crystal  symmetry  case  method  computed band gap [eV]  experimental value
ordered Ga0.75Al0.25N  P3m1, No. 156  +3% (0001) biaxial strain, out-of-plane dimension fixed  GW (G0W0@PBE)  3.1  Ga0.75Al0.25N (alloy, P63mc): band gap 3.95 eV (film, 106 nm, 300 K, spectroscopic ellipsometry)